According to SevenNet-l3i5 (machine-learned potential), NiPt2Cu3 (Pmmm) has a bulk modulus B<sub>0</sub> of 177 GPa.
According to HSE06, Cu2NiSn (P4/mmm) has a calculated band-gap energy of 0.00 eV.
According to HSE06+D3, In2S2Se (R-3m) has a calculated E<sub>g</sub>^dir of 1.479 eV, a modulus of rigidity (Hill average) of 20.33 GPa, a VRH Young's modulus of 51.09 GPa, a C<sub>11</sub> of 116.8 GPa, a C<sub>12</sub> of 41.05 GPa and a C<sub>13</sub> of 11.61 GPa.
At the WC level, TaMoW<sub>4</sub> (C2/m) shows a density of states N(E) averaged over approximately E<sub>F</sub> ± 0.2 eV of 0.418 states/eV per atom.
According to MS0, MgLa3S (Pmmm) has a formation energy per atom of -0.79 eV/atom.
According to r²SCAN, TaTiNb<sub>5</sub>Pd (Immm) (-1.2% uniaxial deformation along [100]) has a volume of 17.3 Å3/atom.
According to CHGNet 0.3.0 (machine-learned potential), La<sub>2</sub>NiTiO<sub>6</sub> (R-3) (remark: not the ground state) has a wavenumber of the lowest-lying optical phonon at the Brillouin zone centre (negative if imaginary) of 48.88 cm⁻¹.
At the MS-PBEl level, Ca2RuSbO6 (C2/m) (remark: doubtful: it includes the strain energy of another functional's geometry) shows a formation energy per atom of -1.88 eV/atom.
According to optB88-vdW, GaAs (P6<sub>3</sub>/mmc) (at the lattice parameters of AlAs) has a density of states N(E) averaged over approximately E<sub>F</sub> ± 0.2 eV of 0.398 states/eV per atom and a mean Fermi speed of 8.396 10⁵ m/s.
At the LDA level, C<sub>8</sub>H<sub>4</sub>As<sub>2</sub> (P2<sub>1</sub>/c) (at a pressure of 4 GPa) shows a reciprocal of the direction-averaged inverse hole effective mass of 0.738 mₑ.
At the PET-OMat-S+D3(BJ) (machine-learned potential) level, Hg<sub>2</sub>Cd<sub>4</sub>S<sub>2</sub>Te<sub>3</sub>Se (Cm) shows a bulk modulus B<sub>0</sub> of 45 GPa.
According to rMS-RPBEl, Ru<sub>3</sub>Ni (I4/mmm) (at a pressure of 2 GPa) has a calculated band-gap energy of 0.00 eV.
At the HSEsol level, Ni<sub>3</sub>Zn<sub>3</sub>Ga<sub>2</sub> (Pmmm) shows a volume of 12.2 Å3/atom.
At the r²SCAN level, B2 NiGa (Pm-3m) shows a density of 8.949 g/cm^3, an average nearest-neighbor distance of 2.492 angstrom, a lattice constant a of 2.878 angstrom and a mean bond length between the Ni site and its 8 nearest neighbours of 2.492 angstrom. In experiments on NiGa (Pm-3m), a = 2.892 Å (diffraction).
At the PBEsol level, SnNb<sub>2</sub>O<sub>6</sub> (C2/c) ((001) in-plane biaxial strain of +1.5%) shows a volume of 13.0 Å3/atom. In the lab, unstrained SnNb2O6 (C2/c) shows a volume of 12.87 Å³/atom (diffraction).
According to GFN1-xTB (tight binding), ordered Si<sub>2.5</sub>Ge<sub>1.5</sub>C (Cm) (at a pressure of 6 GPa) has a calculated band-gap energy of 0.00 eV.